Simulation summary

We ran DFT-PBE on Al4TiC4 (P-3m1, No. 164) (under uniaxial strain of +1% in the [1-100] direction) and found that its density of states within about 0.4 eV of the Fermi level is 0.146 states/eV per atom, its energy relative to the unstrained cell is 0.888 meV/atom and its uniaxial stress, positive in tension is 2.710 GPa.

When ThCr2Si2-type LaCo2P2 (I4/mmm, No. 139) (ferromagnetic) is calculated with WC, the density of states within about 0.4 eV of the Fermi level is 0.776 states/eV per atom, the spin polarisation near the Fermi level is 17.84 % and the largest spin moment on one atom is 0.398 μB. As measured, LaCo2P2 (I4/mmm) has an ordered moment of 0.46 μB (single crystal, for Co, 2 K, spontaneous magnetisation per Co).

We ran DFT-PBE on tetragonal pentatantalum trisilicide ((110) biaxial strain, ε = -2%) and found that its density of states within about 0.4 eV of the Fermi level is 0.366 states/eV per atom, its energy relative to the unstrained cell is 17.75 meV/atom and its mean in-plane stress, positive in tension is -9.135 GPa.

We ran DFT-PBE on WMo2VSe8 (P-6m2) and found that its density of states within about 0.4 eV of the Fermi level is 0.155 states/eV per atom, its spin polarisation near the Fermi level is -24.94 % and its largest spin moment on one atom is 1.120 μB.

We ran r2SCAN+rVV10 on Si7C9 (Pmm2, No. 25) (pressurized to 1 GPa) and found that its density of states within about 0.4 eV of the Fermi level is 0.050 states/eV per atom.

When ZrTiN2 (P2/m, No. 10) (under uniaxial strain of -1.2% in the [001] direction) is calculated with DFT (LDA), the density of states within about 0.4 eV of the Fermi level is 0.369 states/eV per atom.

We ran PW91 on AgRu (P-6m2, No. 187) and found that its density of states within about 0.4 eV of the Fermi level is 1.325 states/eV per atom.

We ran DFT-PBEsol on HfAl (Pmma, No. 51) and found that its density of states within about 0.4 eV of the Fermi level is 0.752 states/eV per atom and its energy relative to the P-6m2 order is -103.1 meV/atom.

When VCo2NiSi2 (Pmc21, No. 26) is calculated with DFT-PBE, the density of states within about 0.4 eV of the Fermi level is 0.910 states/eV per atom, the spin polarisation near the Fermi level is 15.73 % and the largest spin moment on one atom is 0.897 μB.

We ran GFN1-xTB (tight binding) on TaW3Se8 (Pmm2, No. 25) ((010) biaxial strain, ε = +3%) and found that its density of states within about 0.4 eV of the Fermi level is 0.277 states/eV per atom, its energy relative to the unstrained cell is 19.43 meV/atom and its mean in-plane stress, positive in tension is 5.343 GPa.

When VW2MoSi8 (Cmmm, No. 65) is calculated with SCAN (remark: doubtful: the average over energy may be far from the value at the Fermi level itself, and can even change the other way), the density of states within about 0.4 eV of the Fermi level is 0.239 states/eV per atom.

We ran DFT-PBE on Sr3CuFe2O6 (P4/mmm) and found that its density of states within about 0.4 eV of the Fermi level is 0.383 states/eV per atom, its spin polarisation near the Fermi level is -59.71 % and its largest spin moment on one atom is 3.012 μB.

We ran r2SCAN+rVV10 on Ga5BN4P2 (P3m1, No. 156) (in the Ga5BN4As2 lattice) and found that its density of states within about 0.4 eV of the Fermi level is 0.042 states/eV per atom.

When TiTa5C6 (P-3m1) is calculated with DFT-PBEsol, the density of states within about 0.4 eV of the Fermi level is 0.307 states/eV per atom.

We ran DFT (LDA) on TaMo3S8 (P-6m2) (+4.5% uniaxial strain along [0001], other dimensions held) and found that its density of states within about 0.4 eV of the Fermi level is 0.174 states/eV per atom.

We ran DFT-PBE on Co10B4CTe (I422) (-2% biaxial strain in the (001) plane) and found that its density of states within about 0.4 eV of the Fermi level is 0.955 states/eV per atom, its spin polarisation near the Fermi level is -20.90 %, its largest spin moment on one atom is 0.367 μB, its energy relative to the unstrained cell is 9.058 meV/atom and its mean in-plane stress, positive in tension is -7.763 GPa.